DFT results

We ran RPBE+D3 on B1 rubidium fluoride and found that its mean atomic volume is 25.5 A^3/atom. Experiment gives it a volume of 22.43 Å³/atom (diffraction).